Mo2Se3Te, sheet
functional: DFT (PBEsol)
calculated band gap: 1.4 eV

cubic perovskite strontium titanate, iron on the titanium site, sublattice concentration 1/8
functional: PBE+U
net spin moment of the cell: 4 μB
largest spin moment on one atom: 3.745 μB

CaBe2Ge2 (Cmme)
functional: DFT (PBE)
density of states within about 0.4 eV of the Fermi level: 0.153 states/eV per atom

monoclinic ordered AlAs₀.₇₅Sb₀.₂₅ (Cm)
functional: r2SCAN meta-GGA
lattice constant a: 13.61 Å
lattice constant b: 4.103 Å
lattice constant c: 7.110 Å
density: 3.862 g/cm³
mean distance to the nearest neighbour: 2.480 Å
β of the conventional cell: 100.0 °

wurtzite gallium nitride (P6₃mc), neutral nitrogen vacancy, 36-atom supercell
functional: DFT (PBEsol)
mean outward shift of the defect site's first shell of neighbours: -0.058 Å
largest shift of a host atom: 0.060 Å

SiSn (P63/mmc), (0001) surface, 20.7 Å film, hydrogen-capped
functional: DFT (PBE)
electron affinity: 4.1 eV

orthorhombic LiSiNO (Pca2₁), (100) surface, 7.9 Å thick
functional: HSE06@PBE
calculated band gap: 4.9 eV

W₂Mo₂Te₃Se₅, sheet
functional: DFT (PBEsol)
calculated band gap: 0.0 eV

rhombohedral InGaAsSb (R3m), (11-20) surface, 4.4 Å thick
functional: DFT (PBE)
mean distance to the nearest neighbour: 2.562 Å
distance between the film's outermost nuclei: 3.188 Å
shortest distance between two atoms: 2.441 Å

InGa2AlO6 (R3), neutral Ga vacancy (site 1 of 2), 40-atom cell, from the pure elements
functional: DFT (PBE)
defect formation energy: 8.8 eV

Co2NiSi6 (I4/mmm)
functional: DFT (PBEsol)
lattice constant a: 3.766 Å
lattice constant c: 15.97 Å
density: 5.059 g/cm³
mean distance to the nearest neighbour: 2.293 Å
shortest distance between two atoms: 2.281 Å

monoclinic WMoP₃As (Cm)
functional: r2SCAN meta-GGA
density of states within about 0.4 eV of the Fermi level: 0.167 states/eV per atom

monoclinic ordered MoS₁.₅Se₀.₅ (P2₁/m), phosphorus on the sulfur site (site 3 of 3), dopant: P, 16.7%
functional: GFN1-xTB (tight binding)
remark: doubtful: it relaxed to a cell whose proportions differ from the given one's by over 8%
calculated widest gap near the Fermi level: 0.614 eV
calculated gap between filled and empty levels: 0.000 eV
observed: MoS1.5Se0.5 (alloy, P63/mmc): optical gap 1.79 eV (1 layer, photoluminescence)

rhombohedral Sc₂SeTe₂ (R-3m), sheet, 1 monolayer
functional: PBE+D3(BJ)
cleavage energy: 0.5 J/m2

orthorhombic TiPtSi₂ (Pmn2₁), (100) surface, 4.0 Å thick
functional: MACE-MPA-0 (machine-learned potential)
surface energy: 1.2 J/m2

cubic ordered Ta₀.₅Nb₀.₅Co₂ (F-43m), neutral cobalt-on-niobium antisite, 24-atom supercell
functional: DFT (PBEsol)
density of states within about 0.4 eV of the Fermi level: 1.425 states/eV per atom
spin polarisation near the Fermi level: -18.45 %
largest spin moment on one atom: 1.263 μB

rhombohedral InSbSe₃ (R3m), sheet, 2 ML
functional: HSE06 hybrid DFT
calculated band gap: 0.8 eV
observed: bulk InSbSe3 (Pnma): band gap 0.92 eV (optical measurement)

orthorhombic tantalum pentoxide (Ta₂O₅) (Pmmn), (010) surface, 19.5 Å thick
functional: HSE06@PBE
calculated smallest direct gap: 3.811 eV
observed: bulk Ta2O5 (Amm2): band gap 4.0 eV (powder, diffuse reflectance)

SnMoSe4 (P-6m2), As substituting for Se (next to 3 Mo), 1 in 16
functional: rev-vdW-DF2
density of states within about 0.4 eV of the Fermi level: 0.348 states/eV per atom

trigonal InGa₂Al₃N₆ (P3m1), neutral gallium vacancy (site 1 of 2), pure-element reservoirs, 36-atom supercell
functional: SevenNet-0 (machine-learned potential)
defect formation energy: 7.2 eV

trigonal WMoSTe₃ (P3m1), neutral sulfur vacancy, 24-atom supercell
functional: HSEsol
remark: doubtful: the step to a band edge, which was taken from another method's bands, may not hold here
calculated gap between filled and empty levels: 0.000 eV

cubic palladium diarsenide (PdAs₂) (Pa-3), neutral arsenic vacancy, 24-atom supercell
functional: DFT-LDA
mean outward shift of the defect site's first shell of neighbours: -0.094 Å
largest shift of a host atom: 0.438 Å

LiZnP (F-43m)
functional: DFT-LDA
volume: 15 Å³/atom
observed: volume 16.08 Å³/atom (diffraction)

monoclinic Hf₂ZrMoC₄ (C2/m), (010) surface, 6.5 Å thick
functional: DFT (PBEsol)
density of states within about 0.2 eV of the Fermi level: 0.405 states/eV per atom